[MACE-MPA-0 (machine-learned potential)] Pd7Co2Fe3 (#115): lowest optical phonon frequency at Γ (imaginary shown as negative) = 81.89 cm^-1
[LDA] α-cristobalite SiO2, shear strain of +2.25% between the [110] and [001] directions: theoretical smallest valence-to-conduction band gap at the same k-point = 6.761 eV [experiment: unstrained SiO2 (P42/mnm): optical gap 8.75 eV (single crystal, 290 K, optical absorption threshold)]
[PBE+U] CoCdPO5 (#5): volume per atom = 13.6 Å3/atom
[rev-vdW-DF2] BiSbTe3 (#160): arithmetic mean of the Voigt and Reuss shear moduli = 21.53 GPa, Young's modulus (Voigt–Reuss–Hill average) = 53.48 GPa, single-crystal elastic constant C11 = 71.94 GPa, single-crystal elastic constant C12 = 17.83 GPa, single-crystal elastic constant C13 = 24.00 GPa, single-crystal elastic constant C33 = 42.26 GPa
[PBE] Li4CaCdGe2 (R-3m), +2% biaxial strain in the (0001) plane, other dimensions held: mean nearest-neighbour distance = 2.776 Å, shortest Li–neighbor distance in the first coordination shell = 2.652 Å, longest Li bond length in the first coordination shell = 3.302 Å
[revPBE] cubic BiLi3, -2.25% axial strain in the [111] direction: effective mass of electrons = 0.34 m_0
[PET-OMat-S (machine-learned potential)] LiBeP (P4/nmm), on the lattice of LiBeAs: bulk modulus K = 40 GPa
[PET-OMAD-S (machine-learned potential)] Nb2Zr3N5 (R-3m): bulk modulus K = 259 GPa
[MACE-MPA-0 (machine-learned potential)] ScYN2 (#123), shear strain of +5.4% between the [001] and [110] directions: energy relative to the unstrained structure = 17.94 meV atom⁻¹, shear stress τ = 7.963 GPa
[PBEsol] Mn2Na2AsSb (#99), -2.25% biaxial (001) strain at constant perpendicular cell length: maximum spin magnetic moment on a single atom = 3.335 μB, energy relative to the unstrained structure = 6.788 meV atom⁻¹, mean in-plane stress (negative in compression) = -2.320 GPa
[HSE06] BiFe2Cl, two-dimensional structure: theoretical electronic band gap = 0.00 eV
[PBEsol] AlGa2NAs2 (#156): DOS near E_F (about ±0.2 eV) = 0.072 states/eV per atom, arithmetic mean of the Voigt and Reuss shear moduli = 39.06 GPa, Young's modulus (Voigt–Reuss–Hill average) = 102.2 GPa, single-crystal elastic constant C11 = 134.7 GPa, single-crystal elastic constant C12 = 70.05 GPa, single-crystal elastic constant C13 = 49.60 GPa
[GFN1-xTB (tight binding)] Ga8PAs6Sb (#25), (001) plane strained biaxially by +2%: volume per atom = 24.9 Å3/atom
[PBEsol] SnCdCu2O4 (#12), (001) plane strained biaxially by -2% (remark: doubtful: the gap is so narrow that the bands may be inverted): hole conductivity effective mass (directional harmonic mean) = 2.259 m_0
[r2SCAN] MnFeBr4, sheet: WF = 5.16 eV
[PBEsol] PtRh (#166): volume per atom = 14.3 Å3/atom